Within PET-OMAD-S (machine-learned potential), TaRu in P4/mmm (+1% biaxial strain in the (110) plane) is found to have a strain energy of 2.736 meV/atom and an avg. in-plane stress (+ = tension) of 2.705 GPa.
Within MACE-MPA-0 (machine-learned potential), PTa in Fm$\bar{3}$m (remark: without LO-TO splitting) is found to have a highest phonon wavenumber at q = 0 (without LO–TO splitting) of 258 1/cm. Experiment gives PTa (I41md) a highest zone-centre phonon of 411 cm⁻¹ (single crystal, Raman at room temperature).
Within MACE-MPA-0 (machine-learned potential), ordered InAs$_{0.6}$Sb$_{0.4}$ in I$\bar{4}$m2 is found to have a bulk modulus of 46 GPa.
Within GGA-PBE, Ti2CN in P4/mmm is found to have a bulk modulus of 266 GPa.